Computed values

Task: estimate the r2SCAN meta-GGA result for AgF$_{7}$Rh (space group Pnma).
Answer: volume 15.3 Å³ per atom

Task: estimate the r2SCAN meta-GGA result for GaGe$_{2}$Ta$_{5}$ (space group I4/mcm).
Answer: volume 16.6 Å³ per atom

Q: What does r2SCAN meta-GGA give for Ag$_{2}$F$_{4}$Mg (space group I4/mmm)?
A: The volume is 13.2 Å³ per atom.

Task: estimate the r2SCAN meta-GGA result for CuF$_{3}$Fr (space group I4/mcm).
Answer: volume 17.5 Å³ per atom

Task: estimate the r2SCAN meta-GGA result for LiO$_{4}$Ru$_{2}$ (space group Pnma).
Answer: volume 10.1 Å³ per atom

Q: What does r2SCAN meta-GGA give for Li3CuTe2 (space group Ibam)?
A: The volume is 20.8 Å³ per atom.

Experiment gives Ga2O3 (C2/m) a volume of 10.44 Å³/atom (273 K, diffraction).
Q: What does r2SCAN meta-GGA give for Ga$_{2}$O$_{3}$ (gallia) (space group R$\bar{3}$)?
A: The volume is 10.1 Å³ per atom.

Q: What does r2SCAN meta-GGA give for B$_{2}$CoMn (space group Amm2)?
A: The volume is 8.2 Å³ per atom.